Calculated properties

elpasolite-type (NH4)2NaGaF6 / r²SCAN+rVV10 / E_form: -1.67 eV/atom
cobaltite (cobalt sulfarsenide) / DFT-HSE06 / calculated bandgap energy: 1.77 eV; vs observed: band gap 0.5 eV (cobaltite)
(0001) Mn10Si3Sb3 surface [#189] / DFT-r2SCAN / E_surf: 0.61 J m-2
Zr3CBi [#63] / r²SCAN+rVV10 / E_form: -0.74 eV/atom
CsErW2O8 [#15] / DFT-r2SCAN / E_form: -2.76 eV/atom
Bi3AlO6 [#36] / DFT-HSE06 / minimum direct CB1–CB2 splitting near the CBM (HSE06, up to 5 eV): 0.28 eV
Ba2CaTeO6 [#225] / DFT-r2SCAN / ρ_calc: 6.01 g/cc / E_compound − E_competing phases: -93 meV per atom / crystal binding energy relative to isolated atoms: 5.18 eV/atom; vs observed: density 6.04 g/cm³ (perovskite-type, X-ray density)
BaSiP2 [#15] / r²SCAN+rVV10 / net spin moment: 0.00 μB per atom
(11-21) Ta2MnFe3 surface [#194] / DFT-r2SCAN / E_surf: 2.91 J m-2
Cu3Ag [#129], interstitial B atom / DFT-r2SCAN / E_bind (single B interstitial): -1.29 eV / volume change on inserting one B atom: 10.1 Å3 / change in total cell magnetisation on addition of one boron atom: 0.00 μB
dicalcium silicate [#227] / DFT-r2SCAN / net spin moment: 0.00 μB per atom
rock-salt magnesium selenide, substitutional Tl impurity at the Mg site / r²SCAN, against HSE06's band edges / donor ionisation energy (EC − ED): 1.51 eV / energy of the defect's acceptor level (E_VBM = 0): 1.33 eV / depth ΔE of the deepest defect level from the closer of Ec and Ev: 1.33 eV
(01-18) Y4GeS3 surface [#166] / RPBE / ΔE_N (RPBE): -0.02 eV
Ca2In2O5 [#62] / DFT-HSE06 / calculated smallest valence-to-conduction band separation at the same k-point: 2.71 eV / calculated E_gap with SO coupling: 2.71 eV / ρ_calc: 5.06 g/cc / E_compound − E_competing phases: 55 meV per atom
ZnWO4 [P2/c] / r²SCANh / atomic volume: 10.9 Å³/atom; vs observed: volume 11.03 Å³/atom (diffraction)
MgIn2N2 [R-3m] / DFT-r2SCAN / Wulff shape elongation: 1.38 / equilibrium crystal shape (ECS) flatness: 1 / percentage of total facet area from the dominant form in the equilibrium morphology: 97 % / average surface energy γ_avg of the Wulff particle: 0.92 J m-2 / E_form (5 nm NP): -0.224 eV/atom / equilibrium crystal shape (ECS) sphericity Ψ: 0.80
yttrium oxycarbonate [#63] / DFT-r2SCAN / bulk modulus B: 139 GPa
(20-1) Sr2PdIn3 surface [#8] / DFT-r2SCAN / ΔE_ads of undissociated CH4 at the r²SCAN level: -0.16 eV
Mn3Co20B6 [#225] / DFT-r2SCAN / net spin moment: 1.30 μB per atom; vs observed: Mn3Co20B6 (alloy, Fm-3m): saturation moment per atom 0.6931 μB (6 K, SQUID magnetometry)
Zn3BeS4 [#215] / r²SCAN+rVV10 / atomic volume: 18.0 Å³/atom
(130) Er2FeCo2 surface [#64] / DFT-r2SCAN / E_surf: 1.57 J m-2
Zr35Ti36MnAl36 [#166] / DFT-r2SCAN / E_form: -0.36 eV/atom
Ag16AuSn7Se16S8 [#6] / r²SCAN+rVV10 / atomic volume: 25.4 Å³/atom
(111) Fe3PdN surface [#221] / DFT-r2SCAN / E_surf: 1.96 J m-2
(11-1) Zn16Si16CSb31 surface [#5] / DFT-r2SCAN / E_surf: 0.62 J m-2
Pd3Pt4Zn [C2/m] / DFT-r2SCAN / G: 59 GPa / E-modulus: 164 GPa
Ca11Si9As16 [#1] / DFT-HSE06 / calculated smallest valence-to-conduction band separation at the same k-point: 1.45 eV / calculated E_gap with SO coupling: 1.16 eV / ρ_calc: 3.70 g/cc / E_compound − E_competing phases: 54 meV per atom
(01-18) ordered Hg0.5Cd0.5Se0.5S0.5 surface [#160] / r²SCAN+rVV10 / depth of the valence band maximum below the vacuum level in semilocal DFT: 5.62 eV / electron affinity (semilocal DFT): 5.45 eV
(121) MgNi4O8 surface [#44] / r²SCAN+U (remark: may be polar) / E_surf: 1.03 J m-2
pyrochlore Sm2Hf2O7 / DFT-HSE06 / E_form: -3.66 eV/atom
AgCuHgSiSe4 [I-4], As on Se's site / r²SCAN, against HSE06's band edges / depth ΔE of the deepest defect level from the closer of Ec and Ev: 0.17 eV / energy of the defect's acceptor level (E_VBM = 0): 0.17 eV / classical energy barrier to non-radiative capture at the defect: 0.60 eV / peak position of the acceptor luminescence band: 0.55 eV
In3AlO6 [Ia-3] / DFT-HSE06 / calculated smallest valence-to-conduction band separation at the same k-point: 3.23 eV